Calculated properties

Calculations on CsKTe [P4/nmm, #129] with HSE06+D3 yield a calculated energy band gap of 2.96 eV. Calculations on Ba3N4W [Pbca, #61] with HSE06 yield a calculated energy band gap of 2.93 eV. Calculations on Ag3AsS4 [Pmn21, #31] with DD-RSH-CAM with spin-orbit coupling yield a calculated energy band gap of 2.04 eV. With HSE06, we obtain for CCl2F2 [Fdd2, #43] a calculated energy band gap of 7.23 eV. With r²SCAN, we obtain for Co3Y [P63/mmc, #194] (non-spin-polarized) a calculated energy band gap of 0.00 eV. With HSE06, we obtain for GdO6SbTi [P312, #149] a calculated energy band gap of 4.62 eV. With HSE06, we obtain for Co2MgMn2O8 [Imm2, #44] a calculated energy band gap of 2.99 eV. With r²SCAN, we obtain for Ca2O4V [I4/mmm, #139] a calculated energy band gap of 0.00 eV. With DD-RSH-CAM with spin-orbit coupling, we obtain for Sr2La2O5 [Cmce] a calculated energy band gap of 6.09 eV. Calculations on cubic Be3N2 with HSE06 yield a calculated energy band gap of 4.57 eV. Measurements on Be3N2 (Ia-3) find a band gap of 3.8 eV (film, ellipsometry). With r²SCAN, we obtain for CrPtAl [P63/mmc] a calculated energy band gap of 0.00 eV. With r²SCAN, we obtain for Rb2S3Si [C2/m, #12] a calculated energy band gap of 3.26 eV. With HSE06, we obtain for LuO2Rb [R-3m, #166] a calculated energy band gap of 5.02 eV. Calculations on Ba3Lu2O6 [I4/mmm, #139] with HSE06 yield a calculated energy band gap of 3.87 eV. Calculations on CdIn4SSb4 [R3m, #160] with HSE06 (remark: without spin-orbit coupling) yield a calculated energy band gap of 0.29 eV. Calculations on BiClTe [P63mc, #186] with HSE06+D3 yield a calculated energy band gap of 1.71 eV. Experiment gives BiClTe (P63mc) a band gap of 0.7 eV (polar hexagonal layered, optical spectroscopy).